Computed values

Compound  Symmetry  experiment  Theory  Remark  Calculated band gap E_g [eV]
ordered Ba0.5Sr0.5H2  P4/mmm, no. 123  -  HSE06  -  1.70
CsCl-type RbBr  -  RbBr (Fm-3m): band gap = 7.2 eV  HSE06  -  5.40
Pd4PtAu4  I4/mmm  -  r2SCAN  -  0.00
Tl4NpO5  I4/m, no. 87  -  HSE06  -  2.47
Li4HfS4  C2/m  -  HSE06  -  2.32
MnCr2GeTe6  R3, no. 146  -  HSE06  -  0.00
Sc2V3Si4  P2_1/c, no. 14  -  r2SCAN  -  0.00
YCuMgSe3  Cmcm  -  HSE06  -  1.86
NdYS3  Pnma, no. 62  -  HSE06  4f levels left out  1.53
C14H14N4O3S  P21  -  HSE06  -  3.74
C16H10AgClN2O4  Pc, no. 7  -  r2SCAN+rVV10  -  2.08
Y2(CN2)NCl  Cmmm, no. 65  -  HSE06  -  2.99